Computed values

Calculations on hexagonal aluminum diboride (space group No. 191) (+0.75% biaxial strain in the (10-10) plane) with WC yield a N(E) within ~0.2 eV of E_F of 0.128 states/eV per atom, a strain energy of 1.453 meV per atom and a ⟨σ_∥⟩ (tension positive) of 3.375 GPa. Calculations on trigonal Sn2Ge3Si7 (space group No. 156) with GGA-PBEsol yield a formation enthalpy of 0.10 eV atom⁻¹. Calculations on cubic scandium fluoride (space group No. 221) with GGA-PBE yield a mean atomic volume of 16.7 Å^3/atom. Measurements on it find a volume of 16.15 Å³/atom (300 K, diffraction). With MACE-MPA-0 (machine-learned potential), we obtain for cubic In4SbAs3 (space group No. 215) (+2.25% shear strain between [110] and [001]) a strain energy of 1.360 meV per atom and a shear stress of 0.620 GPa. With MACE-MPA-0 (machine-learned potential), we obtain for orthorhombic Mn2AlB (space group No. 31) (remark: without LO-TO splitting) a maximum zone-center phonon frequency (no LO-TO splitting) of 596 cm^-1. Calculations on monoclinic ZrTiH2 (space group No. 6) (+1.5% biaxial strain in the (001) plane) with PET-MAD-S 1.6 (machine-learned potential) yield a mean atomic volume of 11.7 Å^3/atom. Calculations on monoclinic SnSiO4 (space group No. 3) (-4.5% uniaxial strain along [010], other dimensions held) with PET-OMAD-S+D3(BJ) (machine-learned potential) yield a strain energy of 3.187 meV per atom and an axial stress under uniaxial loading (tensile positive) of -1.756 GPa. Calculations on tetragonal AlGaAs2 (space group No. 115) (-1.6% biaxial strain in the (001) plane) with GGA-PBEsol (remark: doubtful) yield an average electronic part of the relative permittivity of 11.52 and a directionally averaged long-wavelength refractive index of 3.394. Calculations on rhombohedral Cd6HgTe7 (space group No. 160) (-1.5% uniaxial strain along [0001]) with Stillinger-Weber (force field) yield a strain energy of 1.381 meV per atom and an axial stress under uniaxial loading (tensile positive) of -0.863 GPa. With GGA-PBEsol, we obtain for ReWMo2O12 (space group I4mm) a mean atomic volume of 13.7 Å^3/atom. Calculations on tetragonal Al7As6Sb (space group No. 119) with r2SCAN meta-GGA (remark: doubtful: it includes the strain energy of another functional's geometry) yield a formation enthalpy of -0.56 eV atom⁻¹. Calculations on NiAs-type PtSn (space group No. 194) (-1.5% uniaxial strain along [0001]) with r2SCAN meta-GGA yield a unit-cell parameter a of 4.159 angstrom, a cell parameter along the c axis of 5.399 angstrom, a mass density of 12.89 g/cm^3, a mean nearest-neighbor separation of 2.727 angstrom, a minimum distance from Sn to its nearest neighbors of 2.755 angstrom and a first-shell Sn bond distance (max.) of 2.755 angstrom. As measured, unstrained PtSn (NiAs type, P63/mmc) has a = 4.103, c = 5.428 Å. As measured, unstrained PtSn (niggliite, nickeline group, P63/mmc) has a density of 13.18 g/cm³. With DFT-LDA, we obtain for trigonal HfZr2Se6 (space group No. 164) (remark: doubtful) a N(E) within ~0.2 eV of E_F of 0.275 states/eV per atom. Calculations on hexagonal gallium arsenide (space group No. 194) (at 1.5 GPa) with r2SCAN+rVV10 (remark: doubtful: it relaxed to a cell whose proportions differ from the given one's by over 8%) yield a N(E) within ~0.2 eV of E_F of 0.123 states/eV per atom. With DFT-LDA, we obtain for TiCoSi (space group Pnma) (-3% uniaxial strain along [010]) a mean atomic volume of 12.2 Å^3/atom. With PET-OMat-S (machine-learned potential), we obtain for trigonal RuNi (space group No. 156) a mean atomic volume of 12.5 Å^3/atom. Calculations on Cs4Si3Te3 (space group Fmm2) with r2SCAN meta-GGA yield a N(E) within ~0.2 eV of E_F of 0.300 states/eV per atom. With GGA-PBE, we obtain for calcite-type indium borate a mean atomic volume of 11.0 Å^3/atom. Experiment gives it a volume of 10.36 Å³/atom (296 K, diffraction). With PBE+D3(BJ), we obtain for hexagonal Mo2SSe3 (space group No. 187) (-1% biaxial strain in the (0001) plane) a mean atomic volume of 18.8 Å^3/atom. With GGA-PBE, we obtain for Hf2ZrVO8 (space group Pmm2) a net spin moment of 0.08 μ_B/atom. With GGA-PBE, we obtain for a two-dimensional structure of titanium dioxide a mean bond length between the Ti site and its 4 nearest neighbours of 1.826 angstrom. Calculations on Cd2Zn6S7Se (space group P3m1) (+1.6% biaxial strain in the (0001) plane, other dimensions held) with GGA-PBEsol yield a strain energy of 4.289 meV per atom. With DFT-LDA, we obtain for trigonal Bi2TeSe (space group No. 156) a formation enthalpy of -0.23 eV atom⁻¹. With r2SCAN meta-GGA, we obtain for NbO2 (space group C2/m) (+2.4% biaxial strain in the (100) plane, other dimensions held) a strain energy of 16.77 meV per atom and a ⟨σ_∥⟩ (tension positive) of 8.278 GPa.